Simulation summary

formula	symmetry	theory	mean atomic volume [Å³ per atom]	observed
copper aluminum gallium telluride Cu3Al2GaTe6	No. 157	PET-OMat-S (machine-learned potential)	28.3	-
Sr5N2S2	C2/m	r2SCAN meta-GGA	25.3	-
barium germanide BaGe2	No. 65	SOGGA	26.7	BaGe2 (I41/amd): volume = 27.76 Å³/atom (diffraction)
zinc selenide ZnSe	No. 59	r2SCAN meta-GGA	24.6	ZnSe (F-43m): volume = 22.76 Å³/atom (diffraction)
Hf4Se5Te3	Pm	r2SCAN+D3(BJ)	27.7	-
DyCu2Si2	I4/mmm	r2SCAN meta-GGA	15.7	-
intermetallic Sr2Pd2In3	No. 12	DFT (PBEsol)	24.4	-
cesium chromium vanadium chloride CsCrVCl6	No. 149	HSE06 hybrid DFT	30.4	-